{"formula": "AlBNAs", "sg": "R3m", "case": "-1.5% biaxial strain in the (10-10) plane", "xc": "PET-OMat-S (machine-learned potential)", "lowest ω_opt(Γ) (< 0 if imaginary) [cm-1]": 143.9}
{"formula": "VBiTe4", "sg": "Pmn2_1", "xc": "LDA", "net magnetization [μ_B/atom]": 0.16}
{"formula": "PbTiBa2O6", "sg": "P4mm", "xc": "PBEsol", "remark": "doubtful", "hole effective mass mh* harmonically averaged over directions [m0]": 1.121}
{"formula": "LaRu2P2", "sg": "I4/mmm", "xc": "SevenNet-0 (machine-learned potential)", "enthalpy of formation [eV/atom]": -1.07}
{"formula": "Ir5CrMg2C2", "sg": "P4/mbm", "xc": "PBE", "mean atomic volume [Å³ per atom]": 13.1}
{"formula": "SnTi2Pb3O9", "sg": "Pm", "xc": "MACE-MPA-0 (machine-learned potential)", "bulk modulus [GPa]": 74}
{"formula": "wurtzite Si0.5Ge0.5", "sg": "P6_3mc", "xc": "GFN1-xTB (tight binding)", "bulk modulus [GPa]": 76}
{"formula": "TiSiO4", "sg": "I-4", "xc": "PBE", "remark": "without LO-TO splitting", "highest phonon wavenumber at q = 0 (without LO–TO splitting) [cm-1]": 1054}
{"formula": "BiIn3Ag3Sb", "sg": "Pm", "xc": "PET-MAD-S 1.6 (machine-learned potential)", "bulk modulus [GPa]": 51}
{"formula": "ordered In1.5Al1.5N2P", "sg": "P3m1", "case": "at 9 GPa", "xc": "PBE", "mean atomic volume [Å³ per atom]": 15.2}
{"formula": "Nb3Sr2BaO9", "sg": "P4/mmm", "xc": "PBEsol", "theoretical energy gap [eV]": 0.00}
{"formula": "TaBiBa2O6", "sg": "I4/m", "xc": "LDA", "ρ_calc [g/cm^3]": 8.257, "⟨dNN⟩ [Å]": 2.168, "unit cell dimension a [Å]": 5.961, "cell parameter along the c axis [Å]": 8.610, "average distance from the Ba site to its 4 nearest neighbors [Å]": 2.735}
{"formula": "ordered AlAs0.5Sb0.5", "sg": "R3m", "xc": "LDA", "bulk modulus [GPa]": 64}
{"formula": "ordered W0.5Mo0.5O3", "sg": "Cmm2", "case": "+3% uniaxial strain along [001], other dimensions held", "xc": "r2SCAN", "⟨dNN⟩ [Å]": 1.773, "minimum distance from Mo to its nearest neighbors [Å]": 1.717, "longest Mo–neighbour distance in the first coordination sphere [Å]": 1.800}
{"formula": "ordered Hf0.5Ti0.5Se2", "sg": "R-3m", "case": "at 6 GPa", "xc": "LDA", "electronic DOS in a window of about ±0.2 eV centered on the Fermi energy [states/eV per atom]": 0.566}
{"formula": "Ni5PtMn4", "sg": "P4/mmm", "xc": "PET-OMat-S (machine-learned potential)", "C11 [GPa]": 182.9, "C12 [GPa]": 193.8, "C13 [GPa]": 168.2, "C33 [GPa]": 193.9, "C44 [GPa]": 100.1}
{"formula": "ordered AlAs0.5P0.5", "sg": "P-4m2", "case": "-3% uniaxial strain along [001]", "xc": "PBE+D3(BJ)", "remark": "without LO-TO splitting", "highest phonon wavenumber at q = 0 (without LO–TO splitting) [cm-1]": 428}
{"formula": "GaFeO3", "sg": "R32", "xc": "r2SCAN", "net magnetization [μ_B/atom]": 0.00, "measured": "GaFeO3 (orthorhombic Pc2_1n, Pna21): saturation moment per atom = 0.09 μB (ceramic, 5 K, vibrating sample magnetometry)"}
{"formula": "Cr7CaO12", "sg": "Im-3", "xc": "PBE+U", "net magnetization [μ_B/atom]": 1.00}
{"formula": "ordered Sn0.75Ge0.25O2", "sg": "Cmmm", "xc": "PBE", "bulk modulus [GPa]": 177}
{"formula": "SnTiSe4", "case": "two-dimensional crystal, +0.75% biaxial strain in its plane", "xc": "PBE", "elastic strain energy [meV/atom]": 0.929, "average in-plane stress (tensile positive) [N/m]": 0.526}
{"formula": "Hf2ZrS6", "sg": "P-3m1", "case": "-0.75% uniaxial strain along [1-100]", "xc": "PBE+D3(BJ)", "static dielectric constant ε0": 33.0}
{"formula": "Nb2W", "sg": "P-3m1", "case": "+1% biaxial strain in the (0001) plane", "xc": "PBE", "strain component in the direction normal to (0001) [%]": -1.463}
{"formula": "Sc2O3", "sg": "R-3c", "case": "-3% uniaxial strain along [1-100]", "xc": "PBEsol", "mean atomic volume [Å³ per atom]": 11.4, "measured": "unstrained Sc2O3 (Ia-3): volume = 11.92 Å³/atom (diffraction)"}
{"formula": "WTiO5", "sg": "Pmn2_1", "case": "at 5 GPa", "xc": "r2SCAN", "mean atomic volume [Å³ per atom]": 12.8}
{"formula": "ZnGeN2", "sg": "R3m", "xc": "LDA", "mean atomic volume [Å³ per atom]": 11.2, "measured": "ZnGeN2 (Pna21): volume = 11.40 Å³/atom (diffraction)"}
{"formula": "wurtzite ZnS", "sg": "P6_3mc", "case": "+1.6% uniaxial strain along [11-20]", "xc": "Stillinger-Weber (force field)", "elastic strain energy [meV/atom]": 0.928, "applied uniaxial stress (σ > 0 for tension) [GPa]": 0.970}
{"formula": "ordered Ge0.4Si0.6", "sg": "R3m", "xc": "PBEsol", "hole effective mass mh* harmonically averaged over directions [m0]": 0.148}
{"formula": "ordered Cs0.5Rb0.5Cl4", "sg": "Pc", "case": "+1.5% biaxial strain in the (100) plane", "xc": "HSE06@PBE", "theoretical energy gap [eV]": 3.87}
{"formula": "SnZnN2", "sg": "R-3m", "xc": "PBEsol", "ρ_calc [g/cm^3]": 7.884, "⟨dNN⟩ [Å]": 2.223, "unit cell dimension a [Å]": 3.167, "cell parameter along the c axis [Å]": 15.43, "average distance from the Sn site to its 6 nearest neighbors [Å]": 2.211}
{"formula": "C49 TiSi2", "sg": "Cmcm", "case": "-2% uniaxial strain along [010]", "xc": "PBE", "theoretical energy gap [eV]": 0.00, "measured": "unstrained TiSi2 (C49, Cmcm): band gap = 0 eV (metallic, no gap)"}
{"formula": "TaWNb", "sg": "Amm2", "xc": "MACE-MPA-0 (machine-learned potential)", "enthalpy of formation [eV/atom]": -0.05}